r2SCAN meta-GGA predicts that Zr₆O₂N (Pnnm) has a bulk modulus of 168 GPa.

As measured, Y2Cu2O5 (Pnma) has a volume of 13.77 Å³/atom (diffraction). r²SCAN+U predicts that Y2Cu2O5 (Pnma) has a volume of 13.8 Å³ per atom.